PbPdF₆ (space group R-3, no. 148) (+1% (0001) biaxial strain) was studied in r²SCAN (remark: doubtful: two programs disagree under PBEsol), where its unit-cell parameter a equals 5.362 angstrom.

InBiSb₂S₆ (space group Cm, no. 8) (at 2 GPa) was studied in r2SCAN+D3(BJ), where its unit-cell parameter a equals 18.01 angstrom, its lattice constant b equals 3.852 angstrom, its lattice parameter c equals 6.759 angstrom, its density equals 5.421 g/cm³, its average distance from each atom to its closest neighbor equals 2.607 angstrom and its d_min(S–first shell) equals 2.492 angstrom.

Within r²SCAN, NiAs-type scandium monotelluride (space group P6₃/mmc, no. 194) (-1% (11-20) biaxial strain) is found to have a unit-cell parameter a of 4.116 angstrom, a lattice parameter c of 6.854 angstrom, a density of 5.641 g/cm³, an average distance from each atom to its closest neighbor of 2.932 angstrom, a d_min(Sc–first shell) of 2.932 angstrom and a longest Sc bond length in the first coordination shell of 2.943 angstrom. In the lab, unstrained ScTe (NiAs type, P63/mmc) shows a = 4.122, c = 6.735 Å. In the lab, unstrained ScTe (hexagonal, P63/mmc) shows a density of 5.65 g/cm³ (298 K).

Within r²SCAN, Al₂Ga₃N₂P₃ (space group I-4m2, no. 119) is found to have a unit-cell parameter a of 3.587 angstrom, a lattice parameter c of 24.95 angstrom, a density of 3.974 g/cm³ and an average distance from each atom to its closest neighbor of 2.134 angstrom.

Within r2SCAN+D3(BJ), SnPd₅Se₂ (space group I4/mmm, no. 139) (+3% (001) biaxial strain) is found to have a unit-cell parameter a of 4.099 angstrom, a lattice parameter c of 17.35 angstrom, a density of 9.213 g/cm³, an average distance from each atom to its closest neighbor of 2.571 angstrom, a d_min(Pd–first shell) of 2.496 angstrom and a longest Pd bond length in the first coordination shell of 2.899 angstrom.

Within r²SCAN, BiK₂CsF₆ (space group R3, no. 146) (at 6 GPa) is found to have a unit-cell parameter a of 6.603 angstrom, a lattice parameter c of 14.16 angstrom, a density of 4.976 g/cm³, an average distance from each atom to its closest neighbor of 2.327 angstrom, a d_min(K–first shell) of 2.446 angstrom and a longest K bond length in the first coordination shell of 2.570 angstrom.

Within r²SCAN, MgZn4SeTe4 (space group Imm2) (-2.4% uniaxial strain along [001]) is found to have a unit-cell parameter a of 4.347 angstrom, a lattice constant b of 4.349 angstrom, a lattice parameter c of 29.77 angstrom, a density of 5.165 g/cm³, an average distance from each atom to its closest neighbor of 2.613 angstrom and a d_min(Zn–first shell) of 2.516 angstrom.

Ga₂SeS (space group R3m, no. 160) (under uniaxial strain of +0.5% in the [1-100] direction) was studied in r2SCAN+D3(BJ), where its unit-cell parameter a equals 3.681 angstrom, its lattice parameter c equals 47.32 angstrom, its density equals 4.508 g/cm³, its average distance from each atom to its closest neighbor equals 2.391 angstrom, its d_min(Ga–first shell) equals 2.354 angstrom and its longest Ga bond length in the first coordination shell equals 2.438 angstrom.

Zn₃MgTe₄ (space group P-4m2, no. 115) was studied in HSE, where its unit-cell parameter a equals 4.393 angstrom, its lattice parameter c equals 12.51 angstrom, its density equals 5.029 g/cm³ and its average distance from each atom to its closest neighbor equals 2.683 angstrom.

Within r²SCAN, GaScMgO₄ (space group Imma, no. 74) is found to have a unit-cell parameter a of 5.944 angstrom, a lattice constant b of 6.068 angstrom, a lattice parameter c of 8.453 angstrom, a density of 4.422 g/cm³ and an average distance from each atom to its closest neighbor of 1.942 angstrom.

Within r²SCAN, GeSi₂ (space group P3m1, no. 156) (under uniaxial strain of +1.2% in the [0001] direction) is found to have a unit-cell parameter a of 3.888 angstrom, a lattice parameter c of 9.651 angstrom, a density of 3.385 g/cm³, an average distance from each atom to its closest neighbor of 2.382 angstrom, a d_min(Si–first shell) of 2.369 angstrom and a longest Si bond length in the first coordination shell of 2.425 angstrom.

bismuth arsenate (BiAsO₄) (space group I4₁/a, no. 88) was studied in GGA-PBEsol, where its unit-cell parameter a equals 5.107 angstrom, its lattice parameter c equals 11.65 angstrom, its density equals 7.608 g/cm³ and its average distance from each atom to its closest neighbor equals 1.839 angstrom. When it is measured, a = 5.08, c = 11.7 Å (tetragonal) and the density is 7.64 g/cm³ (tetrarooseveltite, scheelite type, from X-ray cell).

Within r²SCAN, discandium carbide (Sc₂C) (space group P-3m1, no. 164) is found to have a unit-cell parameter a of 3.323 angstrom, a lattice parameter c of 5.661 angstrom, a density of 3.127 g/cm³, an average distance from each atom to its closest neighbor of 2.279 angstrom, a d_min(C–first shell) of 2.279 angstrom and a longest C bond length in the first coordination shell of 2.279 angstrom.

Within r²SCAN, Nb7Au (space group P4/mmm) (at 16 GPa) is found to have a unit-cell parameter a of 6.351 angstrom, a lattice parameter c of 3.292 angstrom, a density of 10.60 g/cm³, an average distance from each atom to its closest neighbor of 2.765 angstrom, a d_min(Au–first shell) of 2.823 angstrom and a longest Au bond length in the first coordination shell of 3.292 angstrom.

Within HSE06+D3, CuC2N3 (space group Cmcm) (+2% biaxial strain in the (010) plane) is found to have a unit-cell parameter a of 3.649 angstrom, a lattice constant b of 6.103 angstrom, a lattice parameter c of 15.94 angstrom, a density of 2.425 g/cm³, an average distance from each atom to its closest neighbor of 1.291 angstrom and a d_min(Cu–first shell) of 1.811 angstrom. Experiment gives CuC2N3 (Cmcm) a = 3.563, b = 6.111, c = 15.259 Å (293 K, powder X-ray diffraction, on the paper's own axes).

Cu₂BeCl₄ (space group I-42m, no. 121) (at 16 GPa) was studied in HSE, where its unit-cell parameter a equals 4.674 angstrom, its density equals 4.222 g/cm³, its average distance from each atom to its closest neighbor equals 2.032 angstrom, its d_min(Cl–first shell) equals 1.960 angstrom, its longest Cl bond length in the first coordination shell equals 2.212 angstrom and its volumetric strain equals -26.04 %.

wurtzite BeO (space group P63mc) was studied in r²SCAN, where its unit-cell parameter a equals 2.694 angstrom, its lattice parameter c equals 4.376 angstrom, its density equals 3.019 g/cm³, its average distance from each atom to its closest neighbor equals 1.645 angstrom, its d_min(O–first shell) equals 1.645 angstrom and its longest O bond length in the first coordination shell equals 1.653 angstrom. Experimentally, BeO (P63mc) has a = 2.69, c = 4.37 Å (hexagonal) and a density of 3.01 g/cm³ (wurtzite, X-ray density).

Within r²SCAN, Al₃PAsSb (space group C222₁, no. 20) (at 4.5 GPa) is found to have a unit-cell parameter a of 5.679 angstrom, a lattice constant b of 16.92 angstrom, a lattice parameter c of 5.669 angstrom, a density of 3.762 g/cm³, an average distance from each atom to its closest neighbor of 2.400 angstrom and a d_min(As–first shell) of 2.428 angstrom.

Within r²SCAN, Sc3SnC (space group Pm-3m) is found to have a unit-cell parameter a of 4.523 angstrom, a density of 4.767 g/cm³ and an average distance from each atom to its closest neighbor of 2.449 angstrom. Experimentally, it has a = 4.516 Å (cubic antiperovskite).

Bi₂ZnF₈ (space group C2/m, no. 12) was studied in HSE, where its unit-cell parameter a equals 9.918 angstrom, its lattice constant b equals 7.307 angstrom, its lattice parameter c equals 4.816 angstrom, its density equals 6.462 g/cm³, its average distance from each atom to its closest neighbor equals 2.082 angstrom and its conventional-cell β equals 110.7 °.

wolframite-type scandium tantalate (space group P2/c, no. 13) (+1.5% (010) biaxial strain) was studied in HSE, where its unit-cell parameter a equals 4.873 angstrom, its lattice constant b equals 5.607 angstrom, its lattice parameter c equals 5.185 angstrom, its density equals 6.798 g/cm³, its average distance from each atom to its closest neighbor equals 1.961 angstrom and its d_min(Sc–first shell) equals 2.099 angstrom.

Within r²SCAN, InIr₂Y₂ (space group Immm, no. 71) (-1.5% (100) biaxial strain) is found to have a unit-cell parameter a of 4.448 angstrom, a lattice constant b of 5.805 angstrom, a lattice parameter c of 8.195 angstrom, a density of 10.63 g/cm³, an average distance from each atom to its closest neighbor of 2.737 angstrom and a d_min(Ir–first shell) of 2.553 angstrom.

Within GGA-PBEsol, triclinic strontium magnesium molybdate is found to have a unit-cell parameter a of 5.533 angstrom, a lattice constant b of 5.533 angstrom, a lattice parameter c of 5.575 angstrom, a density of 5.345 g/cm³ and an average distance from each atom to its closest neighbor of 2.058 angstrom. In the lab, it shows a = 5.569 Å (neutron powder diffraction, on the paper's own axes).

aluminum (Al) (space group Fm-3m, no. 225) (under uniaxial strain of -2.4% in the [111] direction) was studied in r²SCAN (remark: doubtful: the k-mesh, or the interpolation on it, may be too coarse), where its unit-cell parameter a equals 3.977 angstrom, its density equals 2.852 g/cm³, its average distance from each atom to its closest neighbor equals 2.784 angstrom, its d_min(Al–first shell) equals 2.784 angstrom, its longest Al bond length in the first coordination shell equals 2.839 angstrom and its strain averaged over the two transverse directions equals 0.526 %. Experimentally, unstrained Al (cubic, Fm-3m) has a density of 2.7 g/cm³ (293 K). Experimentally, unstrained Al (fcc, Fm-3m) has a = 4.05 Å (298 K, X-ray diffraction).